First-principles data

crystal & space group & system & functional & remark & result & experimental value \\
\hline
orthorhombic Si$_5$C$_3$Ge$_2$ & Imm2 & +3% biaxial strain parallel to (001) & DFT-PBEsol & - & volume 14 Å³/atom & - \\
orthorhombic ordered Mg$_{0.5}$Cd$_{0.5}$S$_{0.25}$Se$_{0.25}$Te$_{0.5}$ & No. 25 & - & HSE06@PBE & - & calculated E$_g$ (direct) 1.839 eV & - \\
trigonal GaAlAsSb & P3m1 & +2% biaxial strain parallel to (0001) & HSE06@PBE & - & calculated E$_g$ (direct) 0.666 eV & - \\
Ca2TiRuO6 & Fm-3m & - & DFT-PBE & - & crystal density 4.573 g/cm^3; avg. NN distance r$_{NN}$ 2.102 angstrom; lattice constant a 7.787 angstrom; mean Ca-site bond distance (CN = 12) 2.753 angstrom & - \\
NiFe & R-3m & +0.5% biaxial strain in the (0001) plane & EAM (force field) & - & volume 11 Å³/atom & unstrained NiFe (P4/mmm): volume 11.49 Å³/atom (diffraction) \\
α-nickel monosulfide & - & - & DFT-PBE & - & formation energy from the elements -0.3 eV atom⁻¹ & formation enthalpy -92.8 kJ/mol, or -0.481 eV/atom (NiAs type, 298 K) \\
Sn3Ge2C & P3m1 & -3.6% biaxial strain in the (0001) plane & rev-vdW-DF2 & - & out-of-plane strain ε$_⊥$ for the (0001) orientation 1.247 % & - \\
trigonal HfTaV$_4$N$_6$ & P3m1 & -1.6% biaxial strain parallel to (10$\bar{1}$0) & SevenNet-0 (machine-learned potential) & - & strain energy -2.977 meV per atom; ⟨σ$_∥$⟩ (tension positive) -2.133 GPa & - \\
rhombohedral W$_3$Ta$_3$Co$_7$ & R3m & - & PET-OMat-S (machine-learned potential) & - & volume 13 Å³/atom & - \\
trigonal TiWN & P31m & - & PET-MAD-S 1.6 (machine-learned potential) & - & volume 12 Å³/atom & - \\
hexagonal Pd$_6$Ge$_2$Si & P$\bar{6}$ & - & DFT-PBEsol & - & density of electronic states g(E) within roughly 0.2 eV on either side of the Fermi level 0.210 states/eV per atom; arithmetic mean of the Voigt and Reuss shear moduli 47.38 GPa; aggregate Young's modulus Y (VRH) 130.6 GPa; stiffness matrix element C11 243.0 GPa; stiffness matrix element C12 153.9 GPa; stiffness matrix element C13 166.4 GPa & - \\
tetragonal SrZrO$_2$Se & P4/mmm & - & SCAN & - & volume 19 Å³/atom & - \\
monoclinic Sc$_2$InN$_3$ & C2/m & - & DFT-PBEsol & - & minimum first-shell coordination distance d$_{min}$ of In 2.290 angstrom; maximum first-shell bond length around indium 2.320 angstrom & - \\
rhombohedral InGaS$_2$ & R3m & - & PET-MAD-S 1.6+D3(BJ) (machine-learned potential) & - & stiffness matrix element C44 11.32 GPa & - \\
monoclinic Sc$_2$AlBN$_4$ & Pm & - & DFT-r2SCAN & - & calculated E$_g$ (direct) 0.735 eV & - \\
GaAlTe2 & - & sheet, -0.8% biaxial strain in its plane & PBE0@PBE & - & calculated band gap 3.1 eV & - \\
orthorhombic PtCu$_5$ & Cmmm & -2% [001] uniaxial strain & PET-OMAD-S (machine-learned potential) & - & strain energy 1.194 meV per atom; axial stress under uniaxial loading (tensile positive) -1.516 GPa & - \\
orthorhombic TaTiN$_2$ & Imm2 & Imm2 configuration, 75% heteroatomic pairs & DFT (LDA) & doubtful: it includes the strain energy of another functional's geometry & total energy with respect to the Imm2 configuration with 62% unlike-atom pairs -9.412 meV per atom & - \\
monoclinic PdCo$_2$Ni & P2$_1$/m & - & PET-OMat-S (machine-learned potential) & - & arithmetic mean of the Voigt and Reuss shear moduli 83.24 GPa; aggregate Young's modulus Y (VRH) 216.9 GPa; Voigt-Reuss-Hill Poisson ratio ν$_{VRH}$ 0.303; polycrystalline longitudinal sound velocity 5.497 km/s; S-wave velocity of the polycrystalline material 2.924 km/s; Debye temperature from elastic constants 424.1 K & - \\
2H-gallium monosulfide & - & -2.25% biaxial strain parallel to (0001) & MACE-MPA-0+D3(BJ) (machine-learned potential) & without LO-TO splitting & highest optical phonon frequency at Γ 373 1/cm & unstrained GaS (hexagonal layered, P63/mmc): highest zone-centre phonon 360 cm⁻¹ (300 K, Raman spectroscopy) \\
KMgAs & P4/nmm & - & r2SCAN0 & - & calculated band gap 3.0 eV & - \\
N2OCl & R-3m & - & DFT (LDA) & - & volume 12 Å³/atom & - \\
cubic caesium silver antimony bromide (Cs$_2$AgSbBr$_6$) & Fm$\bar{3}$m & constrained to the Cs$_2$AgSbI$_6$ lattice & PBE0@PBE & - & calculated band gap 2.7 eV & unstrained Cs2AgSbBr6 (double perovskite, Fm-3m): band gap 1.64 eV (indirect) \\
RuNiCu & I4mm & +1.5% uniaxial strain along [100] & DFT-PBE & - & calculated band gap 0.0 eV & - \\
orthorhombic GaAl$_5$As$_6$ & Pmm2 & - & DFT-r2SCAN & - & volume 23 Å³/atom & - \\
monoclinic In$_4$GeO$_8$ & C2/m & - & DFT-PBEsol & doubtful & hole eff. mass (directional harmonic avg.) 4.687 m₀ & - \\
WMoN2Br2 & P-6m2 & - & PBE+D3(BJ) & - & volume 14 Å³/atom & - \\
monoclinic AgNi$_2$BiO$_4$ & C2/m & - & PBE+U & - & magnetization M 0.2 μ_B/atom & - \\
hexagonal iron diboride (FeB$_2$) & P6/mmm & - & DFT (LDA) & - & density of electronic states g(E) within roughly 0.4 eV on either side of the Fermi level 0.697 states/eV per atom; spin polarisation in the vicinity of the Fermi level -28.46 %; maximum local spin moment 0.509 Bohr magnetons & - \\
trigonal In$_2$AlAs$_3$ & P3m1 & -3.6% [11$\bar{2}$0] uniaxial strain & r2SCAN+D4 & - & calculated band gap 0.6 eV & - \\
orthorhombic HfW$_3$O$_8$ & Immm & constrained to the HfTi$_3$O$_8$ lattice & DFT-PBE & - & avg. NN distance r$_{NN}$ 1.965 angstrom; mean W-site bond distance (CN = 6) 1.996 angstrom & - \\
monoclinic SnGe$_3$Si$_2$N$_8$ & Pm & +3% biaxial strain parallel to (001) & DFT-PBEsol & - & maximum first-shell bond length around nitrogen 2.020 angstrom; out-of-plane strain ε$_⊥$ for the (001) orientation -2.329 % & - \\